compound; symmetry; case; functional; remark; result; measured
intermetallic CoNi; R-3m; -; PBEsol; -; "density 9.429 g/cm³; mean distance to the nearest neighbour 2.440 Å; lattice constant a 2.440 Å; lattice constant c 12.05 Å; shortest distance from Ni to another atom 2.440 Å"; -
intermetallic MnFePtNi; Pmmm; -; PBE; -; volume 13.1 Å³ per atom; -
ZrTiSi4; Pmmn; -; TPSS; -; density of states within about 0.4 eV of the Fermi level 0.270 states/eV per atom; -
Nb4AsP3; C2; -; PBE; -; volume 16.4 Å³ per atom; -
AlB₃N₄; Pmm2; at 6 GPa; LDA; -; calculated band gap 2.35 eV; -
Hg4Zn4S3Te5; P3m1; -; PET-MAD-S 1.6+D3(BJ) (machine-learned potential); -; "shear modulus (Hill average) 17.82 GPa; Young's modulus (Hill average) 47.85 GPa; elastic constant C11 70.13 GPa; elastic constant C12 37.88 GPa; elastic constant C13 35.71 GPa; elastic constant C33 102.1 GPa"; -
platinum palladium telluride (PtPdTe₄); P2/m; -; rev-vdW-DF2; -; volume 24.9 Å³ per atom; -
intermetallic RhRu₂Ni; P3m1; -; PET-OMat-S (machine-learned potential); -; "elastic constant C44 92.08 GPa; Poisson's ratio (Hill average) 0.297; longitudinal speed of sound in a polycrystal 5.975 km/s; transverse speed of sound in a polycrystal 3.210 km/s; elastic Debye temperature 451.1 K"; -
CoAl3; Pm-3m; +3% uniaxial strain along [111]; AM05; -; lowest optical phonon at the zone centre (negative if imaginary) 112.9 cm⁻¹; -
Zn2SSe; P3m1; -2.4% biaxial strain in the (0001) plane; PBEsol; -; static permittivity 9.4; -
LiNaCs₄Sb₂Cl₁₂; I4/mmm; -3% uniaxial strain along [001], other dimensions held; HSE06@PBE; -; calculated band gap 1.74 eV; -
wurtzite InAs; P63mc; -; PBE; -; bulk modulus 48 GPa; InAs (4-coordinated, F-43m): bulk modulus = 59.2 GPa
Fe₆GeSi; P4/mmm; -2% biaxial strain in the (001) plane; PBEsol; -; net moment 1.52 μB per atom; -
Ba3ZrTi2O9; P4/mmm; -3.6% biaxial strain in the (001) plane, other dimensions held; WC; -; mean electron mass 0.56 electron masses; -
L12 Al₃Lu; -; -1% biaxial strain in the (001) plane; r²SCAN; -; volume 17.9 Å³ per atom; -
Sr₂AlTaO₆ (strontium aluminum tantalate); P4/mmm; -2% biaxial strain in the (001) plane; PBEsol; -; strain normal to the (001) plane 1.471 %; -
intermetallic BaReBi₂; I-4m2; -; SevenNet-l3i5 (machine-learned potential); -; energy of formation -0.05 eV per atom; -
Al₂O₂Se; I4/mmm; -; PBE; -; density of states within about 0.2 eV of the Fermi level 0.142 states/eV per atom; -
AgBiO2; R-3m; -; SevenNet-l3i5+D3(BJ) (machine-learned potential); -; energy relative to the P4mm structure -131.0 meV/atom; -
platinum cobalt nickel silicide (PtCoNi₂Si₄); Pm; +0.8% uniaxial strain along [010]; GFN1-xTB (tight binding); doubtful: it relaxed to a cell whose proportions differ from the given one's by over 8%; "energy relative to the unstrained cell 0.298 meV/atom; uniaxial stress, positive in tension 0.661 GPa"; -
Pd3In2PCl; R3m; at 7.5 GPa; PBEsol; -; calculated band gap 0.00 eV; -
cobalt iridium silicide (CoIr₂Si₆); P-3m1; on the lattice of CoNi2Si6; PBE; -; density of states within about 0.2 eV of the Fermi level 0.279 states/eV per atom; -
Si5C3Ge2; I-4m2; at 6 GPa; PBE; -; volume 13.6 Å³ per atom; -
zinc-blende ZnSe; -; +2% biaxial strain in the (111) plane; SevenNet-0 (machine-learned potential); -; volume 24.3 Å³ per atom; unstrained ZnSe (F-43m): volume = 22.76 Å³/atom (diffraction)